Computed values

When cubic uranium mononitride is calculated with RPBE, the volume is 14.7 Å³ per atom. In the lab, it shows a volume of 14.62 Å³/atom (diffraction). When Sm2Mn3Sb4S12 (C2/m) is calculated with revPBE, the volume is 23.1 Å³ per atom. As measured, it has a volume of 22.05 Å³/atom (293 K, diffraction). When cubic Laves phase ScAl2 is calculated with PBE+D3, the volume is 17.5 Å³ per atom. We ran MS2 on L12 PdCu3 (Pm-3m) and found that its volume is 12.2 Å³ per atom. In experiments on it, the volume is 12.56 Å³/atom (diffraction). We ran optB88-vdW on alpha-manganese arsenide (P63/mmc) and found that its volume is 16.0 Å³ per atom. In experiments on MnAs (Pnma), the volume is 16.73 Å³/atom (diffraction). When titanium silicocarbide MAX phase is calculated with revTPSS, the volume is 11.9 Å³ per atom. When it is measured, the volume is 11.89 Å³/atom (diffraction). We ran HSEsol on rock-salt SrSe (Fm-3m) and found that its volume is 29.9 Å³ per atom. As measured, SrSe (Fm-3m) has a volume of 30.23 Å³/atom (diffraction). We ran vdW-DF-cx on CsAg5Te3 (P42/mnm) and found that its volume is 26.3 Å³ per atom. When CsAg5Te3 (P42/mnm) is measured, the volume is 27.51 Å³/atom (diffraction). When BaMn2P2 (I4/mmm) is calculated with DFT (PBEsol), the volume is 17.7 Å³ per atom. When it is measured, the volume is 21.29 Å³/atom (diffraction). When Nb3Se5Cl7 (P21/m) is calculated with DFT (PBE) (remark: it relaxed far from the starting structure), the volume is 31.7 Å³ per atom. In experiments on Nb3Se5Cl7 (P21/m), the volume is 24.81 Å³/atom (diffraction). When Na6Si3OS8 (P21/c) is calculated with r2SCAN+rVV10, the volume is 21.4 Å³ per atom. We ran HSEsol on FeB-type YPt and found that its volume is 21.4 Å³ per atom. We ran DFT (PBEsol) on Sr-åkermanite (strontium magnesium disilicate) (P-421m) and found that its volume is 13.8 Å³ per atom. Measurements on it find a volume of 13.81 Å³/atom (293 K, diffraction). When fergusonite lanthanum niobate (C2/c) is calculated with BLYP, the volume is 15.0 Å³ per atom. In the lab, it shows a volume of 13.85 Å³/atom (diffraction). When Cu2CdSiS4 (Pmn21) is calculated with DFT (PBE), the volume is 19.6 Å³ per atom. As measured, it has a volume of 19.24 Å³/atom (diffraction). When potassium blue bronze (K3Mo10O30) is calculated with BEEF-vdW, the volume is 15.1 Å³ per atom. When it is measured, the volume is 14.08 Å³/atom (diffraction). When melilite-type Sr2CdGe2OS6 is calculated with optB86b-vdW, the volume is 23.9 Å³ per atom. When Zn3In2S6 (P3m1) is calculated with PBE+D3, the volume is 21.3 Å³ per atom. In experiments on Zn3In2S6 (P3m1), the volume is 22.29 Å³/atom (diffraction). When Pd2TiIn (Fm-3m) is calculated with MACE-MPA-0 (a learned potential that was trained on PBE), at its own relaxed structure and not DFT's, the volume is 16.9 Å³ per atom. When Fe2MnGa (Fm-3m) is calculated with revPBE+D3, the volume is 11.2 Å³ per atom. We ran DFT (PBE) on L21 Cu2MnIn and found that its volume is 14.9 Å³ per atom. In experiments on it, the volume is 15.02 Å³/atom (diffraction). When Li2PbGeS4 (I-42m) is calculated with BEEF-vdW, the volume is 21.7 Å³ per atom. We ran r2SCAN+D4 on Cu2CoSnS4 (CCoTS) (I-42m) and found that its volume is 19.1 Å³ per atom. Experiment gives Cu2CoSnS4 (I-42m) a volume of 19.63 Å³/atom (diffraction). We ran revPBE on C15 YIr2 (Fd-3m) and found that its volume is 18.4 Å³ per atom. In experiments on it, the volume is 17.58 Å³/atom (diffraction).